TlGeS2 (Pnma): theory against experiment

Volume. Calculations give 26.66 Å³/atom with r2SCAN and 25.37 Å³/atom with r2SCAN+rVV10. In the lab it is 25.56 Å³/atom (diffraction).